First-principles data

Compound & Space group & System & Method & Remark & Result & measured \\
\hline
orthorhombic Ni2Ge & - & biaxially strained by -3% in the (100) plane, cell otherwise fixed & PET-OMat-S (machine-learned potential) & - & energy relative to the unstrained structure 30.70 meV per atom; average in-plane stress (σ_xx + σ_yy)/2 (tensile > 0) -14.97 GPa & - \\
Heusler LuCu2In & - & at 10 GPa & PBEsol & without LO-TO splitting & top zone-centre optical mode 199 cm-1 & - \\
K2Ge2CS & P3m1 & - & SevenNet-l3i5 (machine-learned potential) & - & frequency of the lowest Γ-point optical mode (negative values denote imaginary frequencies) 48.78 cm-1 & - \\
WMoS2Se2 & P3m1 & ε_biax = +1% in the (0001) plane & GFN1-xTB (tight binding) & - & m_h* (harmonic average over directions) 0.629 mₑ; energy relative to the unstrained structure 2.201 meV per atom; average in-plane stress (σ_xx + σ_yy)/2 (tensile > 0) 1.896 GPa & - \\
CuInPI & I212121 & - & PET-OMat-S (machine-learned potential) & - & compression modulus 37 GPa & - \\
Hf2S2SeTe & P3m1 & biaxially strained by +2.4% in the (0001) plane, cell otherwise fixed & PBE+D3(BJ) & - & nearest-neighbor distance averaged over all atoms 2.653 angstrom; minimum first-shell distance around S 2.541 angstrom; distance from S to its farthest first-shell neighbor 2.590 angstrom & - \\
ordered GeS0.5Te0.5 & Cm & ε_biax = -2% in the (100) plane & PBE & - & cell volume per atom 24.9 Å³ per atom & - \\
Y2Ga2AlInN6 & P1 & - & PET-MAD-S 1.6+D3(BJ) (machine-learned potential) & - & cell volume per atom 13.6 Å³ per atom & - \\
KSbF6 & P42/mcm & - & revTPSS & - & CBM effective mass 0.98 mₑ & - \\
L10 MnPd & P4/mmm & +1.5% shear strain between [100] and [001] & WC & - & net spin moment 0.00 μ_B/atom & - \\
SiC & R-3m & - & PBEsol & without LO-TO splitting & top zone-centre optical mode 904 cm-1 & SiC (3-layer polytype, F-43m): highest zone-centre phonon 795 cm⁻¹ (Raman) \\
ScNbO4 & P-4m2 & at 6 GPa & HSE06 & - & calculated lowest direct band-gap energy E_dir 3.546 eV & ScNbO4 (monoclinic wolframite-type, P2/c) at ambient pressure: band gap 4.8 eV (powder, UV-vis diffuse reflectance) \\
InY2AlN4 & P-4m2 & under uniaxial strain of +0.5% in the [100] direction & SevenNet-l3i5+D3(BJ) (machine-learned potential) & - & cell volume per atom 14.9 Å³ per atom & - \\
ordered P2S1.5Se1.5 & Cm & - & PBE+D3(BJ) & - & unit-cell edge length a 12.80 angstrom; unit-cell edge length b 3.479 angstrom; lattice parameter c 8.918 angstrom; density 3.822 g/cm3; nearest-neighbor distance averaged over all atoms 2.307 angstrom; angle between the a and c axes of the conventional cell 92.06 deg & - \\
CdSn4S2Te3 & I4mm & on the lattice of PbSn4S2Te3 & PBEsol & - & calculated bandgap energy 0.00 eV & - \\
KScPb2O6 & Amm2 & at 10 GPa & PBE & - & cell volume per atom 14.4 Å³ per atom & - \\
MgZn3O4 & P3m1 & +1.5% biaxial strain in the (0001) plane & PBE+D4 & - & calculated lowest direct band-gap energy E_dir 1.102 eV & Mg0.25Zn0.75O (alloy, wurtzite, P63mc): band gap 3.8 eV (film, 300 K, optical absorption) \\
Mg2ZnCdO4 & P-4m2 & under uniaxial strain of +1% in the [110] direction & RPBE & - & CBM effective mass 0.25 mₑ & - \\
Ag4CuAl5 & P-6m2 & -2.25% uniaxial strain along [0001], other dimensions held & LDA & - & calculated bandgap energy 0.00 eV & - \\
demicheleite-(Br) (BiSBr) & - & ε_biax = -2% in the (010) plane & PBE+D3(BJ) & - & unit-cell edge length a 7.992 angstrom; unit-cell edge length b 4.113 angstrom; lattice parameter c 9.514 angstrom; density 6.816 g/cm3; nearest-neighbor distance averaged over all atoms 2.769 angstrom; minimum first-shell distance around Bi 2.628 angstrom & BiSBr (Pnma): a = 8.02, b = 4.01, c = 9.7 Å (diffraction, on the paper's own axes); unstrained BiSBr (Pnma): density 6.83 g/cm³ (298 K, X-ray) \\
Cd4Hg2SSe5 & P3m1 & under uniaxial strain of +1% in the [0001] direction & r2SCAN & - & energy relative to the unstrained structure 0.483 meV per atom; uniaxial stress (tension positive) 0.602 GPa & - \\
NiAs-type MnSb & - & biaxially strained by +2% in the (0001) plane, cell otherwise fixed & PBE & - & net spin moment 1.66 μ_B/atom & unstrained MnSb (P63/mmc): saturation moment per atom 1.75 μB \\
SrSnTi2O6 & P4/mmm & at 4 GPa & CHGNet 0.3.0 (machine-learned potential) & - & cell volume per atom 12.0 Å³ per atom & - \\
ordered CaBr1.5Cl0.5 & Pm & - & PBEsol & - & calculated lowest direct band-gap energy E_dir 4.482 eV & - \\